Computed values

1. cubic AlHgIrTi (space group F-43m): r2SCAN meta-GGA density 12.11 g/cm³, average nearest-neighbor distance ⟨d_NN⟩ 2.751 Å, a 6.353 Å, mean Hg-site bond distance (CN = 8) 2.751 Å
2. Pb5ZnSe2Te4 (space group P3m1): DFT (PBEsol) calculated E_gap 0.4 eV
3. monoclinic Zn2As2O7 (zinc pyroarsenate) (space group C2/m), pressurized to 15 GPa: PBEsol0 volume per atom 10 Å^3/atom; vs experimental value: Zn2As2O7 (C2/c) at ambient pressure: volume 12.13 Å³/atom (240 K, diffraction)
4. trigonal Pb2Se2SnTe (space group P3m1): GW (G0W0@HSE06) calculated E_gap 0.7 eV
5. rhombohedral CaS2Y (space group R-3m): DFT (PBEsol) (remark: without LO-TO splitting) top zone-centre optical mode 291 cm⁻¹
6. trigonal BiLaO6Zr (space group P312): r2SCAN meta-GGA electron effective mass m* 0.63 m_e
7. tetragonal AsIn2N (space group P4/mmm), pressurized to 4 GPa: DFT (PBEsol) frequency of the lowest Γ-point optical mode (negative values denote imaginary frequencies) -158.8 cm⁻¹
8. Hf4NiAl (space group I422): HSE06 hybrid DFT volume per atom 19 Å^3/atom
9. trigonal CaS2TeZn2 (space group P3m1): DFT (PBEsol) single-crystal elastic constant C44 -0.17 GPa
10. rhombohedral O6PbSn2Sr (space group R3): DFT-LDA electron effective mass m* 0.61 m_e
11. tetragonal Al2FeMn3 (space group P4/mmm): BLYP average DOS within approximately ±0.4 eV of the Fermi level 1.046 states/eV per atom, degree of spin polarisation around E_F 0.18 %, largest atomic spin magnetic moment 2.532 μB
12. tetragonal Cl5Fr2OW (space group I4mm), pressurized to 4 GPa: HSE06 hybrid DFT volume per atom 26 Å^3/atom
13. triclinic S8ScY3 (space group P1): DFT (PBEsol) volume per atom 21 Å^3/atom
14. tetragonal Ag3Cu (space group I4/mmm), using the Pd3Cu cell parameters: DFT (PBEsol) basal-plane ρλ 7.907 10⁻¹⁶ Ω m², bulk resistivity × MFP, c direction 7.490 10⁻¹⁶ Ω m²
15. trigonal ordered Hf0.2Ti0.8S0.8Se1.2 (space group P3m1): optB88-vdW average DOS within approximately ±0.4 eV of the Fermi level 0.349 states/eV per atom
16. ZrTi3Zn4 (space group P4mm): r²SCAN+rVV10 (remark: doubtful: it includes the strain energy of another functional's geometry) formation enthalpy -0.2 eV/atom
17. Sr2Bi2Se7 (space group Imma): HISS volume per atom 30 Å^3/atom
18. tetragonal Al3As2N (space group I-4m2), pressurized to 16 GPa: r2SCAN meta-GGA volume per atom 16 Å^3/atom
19. AuCuHgSnS4 (space group I-4): DFT (PBEsol) formation enthalpy -0.2 eV/atom
20. orthorhombic CGe3PbSi3 (space group Pmm2), +2.4% (100) biaxial strain: DFT (PBEsol) calculated E_gap 0.0 eV
21. orthorhombic GeSiW (space group Cmmm): r2SCAN meta-GGA resistivity ρ at 300 K 15 μΩ·cm
22. HfTaC2 (space group Pmmn): TM (remark: doubtful: it includes the strain energy of another functional's geometry) formation enthalpy -0.9 eV/atom
23. triclinic As3Ca2N8P (space group P1): r2SCAN meta-GGA ε_s 11
24. KAgTe (space group P-6m2): RPA@r²SCAN formation enthalpy -0.7 eV/atom